hexagonal close-packed Nb by PBE+SOC => density of states within about 0.2 eV of the Fermi level 1.359 states/eV per atom
Mn4Sb2O9 [Pbam] by PBE+U => formation energy -1.84 eV/atom
InTlAsBr [Fmmm], +3% (001) biaxial strain, out-of-plane dimension fixed by PET-MAD-S 1.6 (machine-learned potential) => energy relative to the unstrained cell 9.793 meV/atom, mean in-plane stress, positive in tension 1.658 GPa
cubic Laves phase Pd2Sr, using the SrRh2 cell parameters by revPBE => calculated band gap 0.00 eV
L12 Ni3Fe [Pm-3m], +0.5% axial strain in the [001] direction by SevenNet-0 (machine-learned potential) => volume 11.0 Å³/atom; vs experimental value: unstrained Ni3Fe (Pm-3m): volume 11.14 Å³/atom (diffraction)
InS [P6_3/mmc] by PET-OMat-S (machine-learned potential) => formation energy -0.35 eV/atom; vs experimental value: InS (Pnnm): formation enthalpy -133.9 kJ/mol (298 K)
AuLaCaSi3 [Amm2], -0.75% equibiaxial strain in (001) by DFT-r2SCAN => volume 21.8 Å³/atom
Al3InO6 [C2/m] by DFT-PBEsol => density 4.503 g/cm³, mean distance to the nearest neighbour 1.835 Å, lattice constant b 3.187 Å, mean distance from the Al site to its first shell of neighbours 1.879 Å
Fe2Pd [P-3m1] by DFT-PBEsol (remark: without LO-TO splitting) => highest zone-center phonon frequency 293 cm-1
MgZnSc4O8 [F-43m] by DFT-PBEsol => volume 11.8 Å³/atom
TiSiGe [C2/m], +2.4% equibiaxial strain in (001) by PET-OMat-S (machine-learned potential) => energy relative to the unstrained cell 9.299 meV/atom, mean in-plane stress, positive in tension 3.926 GPa
Si3C2 [R3m], -3% equibiaxial strain in (0001) by DFT (LDA) => density of states within about 0.2 eV of the Fermi level 0.122 states/eV per atom
Sn2WMoS8 [Pmm2], -4.5% biaxial strain in the (100) plane, other dimensions held by r²SCAN+rVV10 (remark: doubtful: it includes the strain energy of another functional's geometry) => energy relative to the unstrained cell -2.821 meV/atom
Fe2V3LiO8 [R3m] by PBE+U => formation energy -2.23 eV/atom
DyAl2 [Fd-3m] by DFT-PBE (remark: not the ground state) => density of states within about 0.2 eV of the Fermi level 2.127 states/eV per atom, spin polarisation near the Fermi level -68.46 %, largest spin moment on one atom 4.621 μB; vs experimental value: ordered moment 9.1 μB (C15, for Dy, neutron diffraction)
hexagonal NbSi2 by DFT-PBEsol => formation energy -0.66 eV/atom; vs experimental value: formation enthalpy -32.1 kcal/mol (298 K)
Cd6S3SeTe2 [P3m1] by Stillinger-Weber (force field) => shear modulus (Hill average) 28.67 GPa, Young's modulus (Hill average) 72.50 GPa, elastic constant C11 87.70 GPa, elastic constant C12 32.24 GPa, elastic constant C13 30.57 GPa, elastic constant C33 99.95 GPa
Al2In3P5 [R3m], +2.4% equibiaxial strain in (0001) by DFT (LDA) => calculated band gap 1.00 eV; vs experimental value: Al2In3P5 (alloy, P63mc): band gap 2.23 eV (nanostructure, 300 K, photoluminescence)
GeBiSbTe4, sheet, +1.2% biaxial strain in its plane by DFT-PBE => energy relative to the unstrained cell 1.854 meV/atom, mean in-plane stress, positive in tension 1.177 N/m
CoVSi [Pnma], +3.38% shear, axes [001] and [010] by DFT-PBEsol => calculated band gap 0.00 eV
ScGa2AlO6 [Cm] by MACE-MPA-0+D3(BJ) (machine-learned potential) (remark: without LO-TO splitting) => highest zone-center phonon frequency 737 cm-1
WSe2, two-dimensional (2D) nanosheet, biaxially strained in plane by +4% by SevenNet-l3i5 (machine-learned potential) => energy relative to the unstrained cell 41.93 meV/atom, mean in-plane stress, positive in tension 4.889 N/m
Mo3ReS8 [P-6m2], at 1 GPa by GFN1-xTB (tight binding) (remark: doubtful: it relaxed to a cell whose proportions differ from the given one's by over 8%) => volume 17.4 Å³/atom
B1 BaS, +2% axial strain in the [110] direction by PW91 => volume 33.8 Å³/atom; vs experimental value: unstrained BaS (Fm-3m): volume 32.58 Å³/atom (diffraction)